Computed values

cubic ordered Mg₀.₇₅Cd₀.₂₅Te (Pm3̄m) / r2SCAN meta-GGA / DOS near EF (about ±0.4 eV): 0.191 states/eV per atom / excess enthalpy over a mechanical mixture of Fm3̄m CdTe and Fm3̄m MgTe: 9.123 meV atom⁻¹
monoclinic TaNb₄Se₂S₂ (C2/m), point defect Br_S, 1 out of 6 / AM05 / DOS near EF (about ±0.4 eV): 0.552 states/eV per atom
Ru6CoCuAl8 (P4/mmm), Fe substituting for Co, 1 in 4 / r2SCAN meta-GGA / DOS near EF (about ±0.4 eV): 0.482 states/eV per atom / degree of spin polarisation around EF: -7.28 % / maximum site-projected spin moment: 2.945 μ_B
tetragonal K₂TeCl₄I₂ (I4/mmm) / r2SCAN meta-GGA / volume per atom: 34 Å³/atom
rhombohedral TaS₂ (R3̄m), point defect Br_S (site 2 of 2), 1 out of 16 / HISS / DOS near EF (about ±0.4 eV): 0.370 states/eV per atom
monoclinic Sr₆SeTe₅ (C2/m), point defect I_Te (site 1 of 3), 1 out of 15 / r2SCAN+D3(BJ) (remark: doubtful) / substitutional energy: 0.6 eV
(101̄1)-oriented rhombohedral YScO₃ surface (R3̄), slab thickness = 9.1 Å / r2SCAN+D3(BJ)-ATM / surface energy γ: 2.0 J/m^2
hexagonal BaAlBO₃F₂ (P6₃/m) / r2SCAN+rVV10 / calculated largest gap near EF: 7.277 eV / calculated E_LUMO − E_HOMO: 7.277 eV [lab value: BaAlBO3F2 (P-62c): optical gap = 7.52 eV (UV absorption edge)]
Ti2Nb2MoNi (P4mm) / rVV10 (remark: doubtful: it includes the strain energy of another functional's geometry) / excess enthalpy over a mechanical mixture of P4/mmm Ti₄MoNi and P4/mmm Nb₄MoNi: -17.28 meV atom⁻¹
(101̄0)-oriented trigonal PbAl₂ZrO₆ surface (P3̄m1), slab thickness = 6.0 Å / GGA-PBEsol / surface energy γ: 0.4 J/m^2
tetragonal VPt₂Pd (P4/mmm), neutral point defect v_Pd, calculated in a cell of 32 atoms / HSE06 hybrid DFT / DOS near EF (about ±0.4 eV): 0.513 states/eV per atom / degree of spin polarisation around EF: 36.24 % / total magnetization of the cell: 12.1 μ_B / maximum site-projected spin moment: 2.034 μ_B
orthorhombic Ag₃PSe₄ (Pmn2₁), point defect Bi_Se (site 1 of 3), 1 out of 16 / GGA-PBEsol / cell parameter a: 7.704 angstrom / unit cell dimension b: 7.409 angstrom / lattice constant c: 6.512 angstrom / average distance from the dopant site to its nearest neighbor: 2.672 angstrom / per-atom volume change ΔV/V0: -0.243 %